DFT results

With HSE06, we obtain for CsLaCdTe$_3$ (#63) a volume per atom of 41 Å3/atom. As measured, CsLaCdTe3 (Cmcm) has a volume of 39.28 Å³/atom (293 K, diffraction). Calculations on SiO2 (P212121) (+2% biaxial strain in the (010) plane) with r²SCAN yield an a of 7.068 Å, a b of 7.194 Å, a lattice parameter c of 7.084 Å, a crystal density of 2.216 g cm⁻³, a ⟨d$_{NN}$⟩ of 1.612 Å and a shortest bond length from Si to its first coordination sphere of 1.612 Å. When unstrained SiO2 (amorphous, fused quartz glass) is measured, the density is 2.2 g/cm³ (293 K). Calculations on CoPtPd$_2$Si$_5$ (#156) with rMS-RPBEl yield a calculated electronic band gap of 0.0 eV. With LDA, we obtain for copper(I) dicyanamide (#63) an effective mass of electrons of 0.31 m0. With PBEsol, we obtain for corundum-type Mg$_4$Ta$_2$O$_9$ (+1.5% equibiaxial strain in (0001), other strain components zero) a calculated electronic band gap of 4.1 eV. With PBEsol, we obtain for Ge$_2$Si$_3$C$_2$ (#160) (under an applied pressure of 3 GPa) a volume per atom of 14 Å3/atom. Calculations on PTlF$_6$ (#148) with r²SCAN yield a calculated electronic band gap of 6.7 eV. Calculations on Pt2Fe5Pd (Imm2) with HSE06 yield a density of electronic states g(E) within roughly 0.2 eV on either side of the Fermi level of 0.388 states/eV per atom, a spin polarization P close to the Fermi level of -36.15 % and a highest spin magnetic moment among all atomic sites of 3.317 Bohr magnetons.